Simulation summary

We ran r2SCAN on KSrPd3Au (R3m, No. 160) and found that its volume is 21 A^3/atom.
When CsScW2O8 (P-3m1, No. 164) is calculated with r2SCAN, the volume is 20 A^3/atom.
When Li9Y (R-3m) is calculated with r2SCAN, the volume is 23 A^3/atom.
We ran r2SCAN on Lu2Zr3O9 (P1, No. 1) and found that its volume is 12 A^3/atom.
We ran r2SCAN+rVV10 on Pt2ZrSe6 (P-3m1, No. 164) and found that its volume is 24 A^3/atom.
When Li2Si3B2O10 (Fdd2, No. 43) is calculated with r2SCAN, the volume is 10 A^3/atom.
When BaSrBe2Si2 (P-3m1, No. 164) is calculated with r2SCAN, the volume is 23 A^3/atom.
We ran r2SCAN on AgSbS2 (C2/c) and found that its volume is 22 A^3/atom. As measured, AgSbS2 (Cc) has a volume of 23.17 Å³/atom (diffraction).